First-principles data

Task: estimate the r²SCAN result for AlLiF4 (P21/c).
Answer: high-frequency dielectric constant ε_∞ (r2SCAN) 1.95

Task: estimate the HSE result for Cs3BAsP (Cc).
Answer: heat of formation -0.43 eV atom⁻¹

Task: estimate the AFQMC on cohesion (against r²SCAN) result for BaTeO4 (C2/c).
Answer: AFQMC correction to E_coh -0.06 eV atom⁻¹

Task: estimate the r²SCAN+U result for KNiO2 (P21/c) (remark: the magnetic order is undecided).
Answer: net magnetic moment μ 0.00 Bohr magnetons per atom

Q: What does HSE give for Ge2Sb2TeI5 (P3m1)?
A: The calculated bandgap is 0.51 eV.

Task: estimate the r²SCAN result for NiYSi3 (Cmcm).
Answer: atomic volume 16.2 Å³/atom
Experimentally, NiYSi3 (Amm2) has a volume of 16.59 Å³/atom (diffraction).

Task: estimate the PBEsol+U+V result for CoBaO2 (P3121).
Answer: d character of the VBM (PBEsol+U+V) 23 %, average linear-response Hubbard U 7.57 eV and mean extended Hubbard parameter V for metal–ligand pairs (linear response) 1.38 eV

Task: estimate the r²SCAN result for V2Cd3O8 (C2/m).
Answer: net magnetic moment μ 0.00 Bohr magnetons per atom

Task: estimate the GGA-PBE result for TaLaO4 (I41/a).
Answer: atomic volume 14.4 Å³/atom
When TaLaO4 (Cmc21) is measured, the volume is 13.72 Å³/atom (diffraction).

Q: What does r²SCAN+rVV10 give for ordered AgI0.5Cl0.5 (R-3m)?
A: The heat of formation is -0.45 eV atom⁻¹.

Q: What does r²SCAN give for Ca2Y2BeN4 (P4/nmm)?
A: The net magnetic moment μ is 0.00 Bohr magnetons per atom.

Q: What does GGA-PBE give for Pd2Y (Imma)?
A: The calculated bandgap is 0.00 eV.

Task: estimate the GGA-PBE result for GaTeI (Pmn21).
Answer: ρ 4.50 g/cc and cohesion energy 2.55 eV atom⁻¹
In experiments on GaTeI (phase not stated), the density is 4.75 g/cm³.

Task: estimate the r²SCAN result for Li2CuFeO4 (I-4m2).
Answer: atomic volume 8.6 Å³/atom

Q: What does r²SCAN give for InCu4Ca (F-43m)?
A: The ρ is 7.32 g/cc, the decomposition energy ΔE_d (compound minus competing phases) is 22 meV/atom, the cohesion energy is 3.53 eV atom⁻¹ and the electronic DOS g(E_F) is 0.45 per eV per atom.

Q: What does r²SCAN give for GaRa2O3Cl (P4/nmm)?
A: The calculated direct gap E_g^dir is 2.21 eV.

Task: estimate the GGA-PBE result for ZrCuCsSe3 (Cmcm).
Answer: ρ 5.28 g/cc, decomposition energy ΔE_d (compound minus competing phases) -61 meV/atom and cohesion energy 4.20 eV atom⁻¹

Q: What does r²SCAN give for MnGe4Te5 (Pmn21)?
A: The ρ is 5.61 g/cc, the decomposition energy ΔE_d (compound minus competing phases) is 40 meV/atom and the cohesion energy is 3.14 eV atom⁻¹.

Q: What does r²SCAN+rVV10 give for AgGdGe (P-62m)?
A: The heat of formation is -0.69 eV atom⁻¹.

Q: What does r²SCAN give for CdRb2O2 (Ibam)?
A: The ρ is 4.92 g/cc, the decomposition energy ΔE_d (compound minus competing phases) is 16 meV/atom and the cohesion energy is 2.88 eV atom⁻¹.

Task: estimate the r²SCAN+U+rVV10 result for CsSrCrF5 (I4/mmm).
Answer: calculated direct gap E_g^dir 2.68 eV

Q: What does r²SCAN+U give for Co2K2Cs3F12 (Pm)?
A: The ρ is 4.00 g/cc and the decomposition energy ΔE_d (compound minus competing phases) is 28 meV/atom.

Q: What does GGA-PBE give for Cu2AlBS4 (I-4)?
A: The heat of formation is -0.57 eV atom⁻¹.

Q: What does GGA-PBE give for chalcostibite CuSbS2?
A: The ρ is 4.86 g/cc, the decomposition energy ΔE_d (compound minus competing phases) is -14 meV/atom and the cohesion energy is 3.34 eV atom⁻¹.
Experimentally, it has a density of 4.98 g/cm³ (orthorhombic).